Simulation summary

compound	symmetry	case	measured	method	remark	top zone-centre optical mode [cm^-1]
WMnPd4	P4/mmm	-	-	PET-OMat-S (machine-learned potential)	not the ground state; without LO-TO splitting	236
tetragonal Zn4NiCuGa2	P4/mmm, tetragonal	-	-	PET-OMat-S (machine-learned potential)	without LO-TO splitting	227
BaSi2	P4332	+1.5% biaxial strain in the (001) plane, other dimensions held	BaSi2 (orthorhombic, Pnma): highest zone-centre phonon 486 cm⁻¹ (film, Raman microscopy)	SevenNet-0 (machine-learned potential)	without LO-TO splitting	247
monoclinic KTiSe2	C2/c, monoclinic	-	-	PET-OMat-S (machine-learned potential)	without LO-TO splitting	342
Ba2Zn2In	C2/c	-	-	PET-OMAD-S (machine-learned potential)	without LO-TO splitting	137
rhombohedral V3Cr3Ge2	R32, rhombohedral	-	-	PET-OMat-S (machine-learned potential)	without LO-TO splitting	302
cubic Re3Si	Pm-3n, cubic	-	-	PBEsol	without LO-TO splitting	303
tetragonal Y2Ni4AlGe3	P-4m2, tetragonal	-	-	PBEsol	without LO-TO splitting	331
monoclinic Cr2TaHfC4	P2/m, monoclinic	-	-	PBEsol	not the ground state; without LO-TO splitting	703
tetragonal Ag5Pt2	I4/mmm, tetragonal	-	-	MACE-MPA-0 (machine-learned potential)	without LO-TO splitting	149
monoclinic ordered Ga2Al1.5In0.5As3Bi	Cm, monoclinic	-	-	PET-OMAD-S (machine-learned potential)	without LO-TO splitting	331
Co4Ni3Ru	P2/m	-	-	MACE-MPA-0 (machine-learned potential)	without LO-TO splitting	252
trigonal ordered Pb2CdSe2.5Te0.5	P-3m1, trigonal	-	-	PBEsol	without LO-TO splitting	152
Zr2N2O	I4/mmm	+2% biaxial strain in the (100) plane	-	PBEsol	without LO-TO splitting	717
tetragonal Sn2ZrO4	P42/mbc, tetragonal	-	-	r2SCAN+D3(BJ)-ATM	without LO-TO splitting	649
tetragonal ThCr2Ge2	I4/mmm, tetragonal	-	-	MACE-MPA-0 (machine-learned potential)	without LO-TO splitting	251
orthorhombic Hf5C4O	Immm, orthorhombic	-	-	PBEsol	without LO-TO splitting	638
tetragonal Pb4HgS5	I4, tetragonal	-	-	PBEsol	without LO-TO splitting	223
monoclinic CsCN5O2	Cc, monoclinic	-	-	SevenNet-0 (machine-learned potential)	without LO-TO splitting	1408
orthorhombic La3ScTi5Ga6	F222, orthorhombic	-	-	MACE-MPA-0 (machine-learned potential)	without LO-TO splitting	190
TiRuNi2Ge2	P4mm	-	-	r2SCAN	without LO-TO splitting	314
tetragonal ZrNi2As2	I4/mmm, tetragonal	-	-	PBEsol	without LO-TO splitting	283
tetragonal AuAlSiO4	I-4, tetragonal	-	-	PBEsol	without LO-TO splitting	950
tetragonal CuGa4AlTe8	P-42m, tetragonal	-	-	PET-OMat-S (machine-learned potential)	without LO-TO splitting	302